First-principles data

Formula & Space group & System & lab value & Method & Remark & Result \\
\hline
HfO$_6$SiSr$_2$ & #225 & - & - & r2SCAN+rVV10 & - & density 6.90 g/cc; energy relative to the most stable decomposition products 52 meV/atom; atomisation energy per atom 6.71 eV atom⁻¹ \\
(11-20) AlB2-type Si$_2$Th surface & - & - & - & PBE & - & surface formation energy 0.9 J m⁻² \\
strained Al$_{36}$Ga$_{10}$B$_2$N$_{48}$:Si with ε = +1% & - & - & - & VASP (PBEsol, Makov-Payne) & - & depth of the (+/−) charge transition level -0.501 eV; E$_{opt}$ 0.567 eV \\
Ge$_2$InLa$_2$ & #127 & - & - & r2SCAN+rVV10 & - & formation enthalpy -0.9 eV atom⁻¹ \\
KNbS$_2$ & #194 & - & - & r2SCAN+rVV10 & - & net spin moment 0.0 μB per atom \\
Al$_2$HLa$_2$O$_6$ & #42 & spin polarization neglected & - & r2SCAN & - & formation enthalpy -3.0 eV atom⁻¹ \\
C49 Si$_2$Ti & - & - & Si2Ti (Fddd): formation enthalpy = -170.9 kJ/mol (powder, high-temperature calorimetry) & PBE & - & formation enthalpy -0.6 eV atom⁻¹ \\
Al$_3$Cd$_2$ & #164 & - & - & r2SCAN+rVV10 & - & V/N 18 Å³ per atom \\
CuPbTm & #186 & - & - & r2SCAN & - & formation enthalpy -0.5 eV atom⁻¹ \\
CN-functionalized silicon face of +2.5%-strained 3C-SiC(111) & - & - & - & VASP (PBE) & counted from the hydrogen-terminated face & surface stress change Δτ -2.45 N/m \\
(0001) Ga$_2$MgPd$_2$Sn surface & #160 & - & - & RPBE & relaxed again to a volume 11% larger than its try's & adsorption energy of CO calculated with the RPBE functional -0.50 eV \\
Ir3Sn3B & P-62m & - & - & r2SCAN & - & V/N 17 Å³ per atom \\